Simulation summary

1. BaSrCa4P4 (C2/m): DFT (LDA) formation energy from the elements -1.22 eV/atom
2. Ag3Sn (Pm-3m): vdW-DF-C09 (remark: doubtful) average DOS within approximately ±0.4 eV of the Fermi level 0.281 states/eV per atom
3. Mg2Cd3S4Te (I-4m2), gold-on-cadmium substitution (next to 4 S), site fraction 1/15: hybrid DFT (HSE06) (remark: doubtful: the cell isn't fully relaxed) theoretical largest eigenvalue gap in the neighborhood of the Fermi level 1.506 eV, theoretical energy of the lowest unoccupied state relative to the highest occupied state 0.128 eV, total magnetization of the cell 1 Bohr magnetons, maximum local spin moment 0.330 Bohr magnetons
4. RhAl3S6 (R-3), (11-20) slab, slab thickness = 9.0 Å: DFT (r2SCAN) surface energy σ 0.71 J/m²
5. CrSbSe3 (chromium antimony triselenide) (Pnma), mercury-on-antimony substitution, site fraction 1/8: DFT (r2SCAN) lattice parameter along the a axis 9.266 Å, b-axis lattice constant 3.820 Å, cell length c 13.68 Å, average distance from the dopant site to its 6 nearest neighbors 2.993 Å, volume change per atom -0.145 %
6. Sn2Ge5Se3Te4 (P1), neutral missing selenium atom (4-fold site), 28-atom host supercell, chemical potentials taken from the elemental phases: DFT (r2SCAN) defect formation enthalpy ΔHf 1.82 eV
7. MgIr4 (I4/m), (110) surface, 17.2 Å film: DFT (r2SCAN) ⟨dNN⟩ 2.614 Å, slab thickness d between the centres of the outermost atoms 15.93 Å, smallest interatomic separation 2.548 Å
8. In4GaP2As3 (C2): SG4 theoretical energy of the lowest unoccupied state relative to the highest occupied state 0.112 eV
9. Pd5Ni7 (C2/m), (100) slab, slab thickness = 5.8 Å: DFT-PBEsol average DOS within approximately ±0.2 eV of the Fermi level 1.728 states/eV per atom, electron spin polarization in an energy window around EF -77.32 %, maximum local spin moment 0.942 Bohr magnetons
10. SrGaSi (I41md), Na substituting for Sr, 1 in 10: hybrid DFT (HSE06) substitutional energy 1.65 eV
11. Pd8InSn2 (Immm), neutral palladium on the tin site, 33-atom host supercell, chemical potentials taken from the elemental phases: GAM (remark: doubtful: it includes the strain energy of another functional's geometry) defect formation enthalpy ΔHf 2.30 eV
12. Mg2Cd3SSe4 (Imm2), neutral missing selenium atom (next to 3 Cd and 1 Mg), 30-site supercell: DFT (r2SCAN) mean outward relaxation of the nearest neighbours around the defect -0.325 Å, largest atomic shift in the host crystal 0.637 Å
13. Ag2B2SSe3 (C2): hybrid DFT (HSE06) formation energy from the elements -0.20 eV/atom
14. HfIn2, thin (001)-oriented layer, thickness ~13 Å, Al replacing the outermost In atoms: DFT (r2SCAN) average DOS within approximately ±0.2 eV of the Fermi level 0.369 states/eV per atom
15. Ti6N5 (C2/m): DFT (r2SCAN) smallest interatomic separation 2.015 Å
16. Zn6Te5S (P31m): PET-OMAD-S (machine-learned potential) formation energy from the elements -0.45 eV/atom
17. Co3PdNi (Cmcm), (010) surface, 11.2 Å film: EAM (force field) surface energy σ 1.99 J/m²
18. Ti5S4 (I4/m), (110) slab, slab thickness = 19.7 Å: hybrid DFT (HSE06) average DOS within approximately ±0.2 eV of the Fermi level 0.484 states/eV per atom
19. FeCoSi (P-62m), neutral missing iron atom, 27-site supercell: DFT-PBEsol average DOS within approximately ±0.4 eV of the Fermi level 0.908 states/eV per atom, electron spin polarization in an energy window around EF -47.76 %, total magnetization of the cell 22.07 Bohr magnetons, maximum local spin moment 2.468 Bohr magnetons
20. AgAlSe2 (silver aluminum diselenide) (P4_2/m), (101) slab, slab thickness = 8.6 Å: hybrid DFT (HSE06) theoretical Eg 3.37 eV; vs experimental value: bulk AgAlSe2 (I-42d): band gap = 2.55 eV
21. MgRh2Si (P4/mmm), Hg substituting for Mg, 1 in 8: hybrid DFT (HSE06) average DOS within approximately ±0.4 eV of the Fermi level 0.223 states/eV per atom
22. Sr2Ca3IrPd (P-1): DFT (LDA) (remark: doubtful: it includes the strain energy of another functional's geometry) formation energy from the elements -0.35 eV/atom
23. Ti4InSbN2 (P-6m2), neutral missing indium atom, 32-atom host supercell, chemical potentials taken from the elemental phases: DFT (LDA) (remark: doubtful: it includes the strain energy of another functional's geometry) defect formation enthalpy ΔHf 2.43 eV
24. ScHf2Zr4 (R-3m): r2SCAN-L average DOS within approximately ±0.2 eV of the Fermi level 1.013 states/eV per atom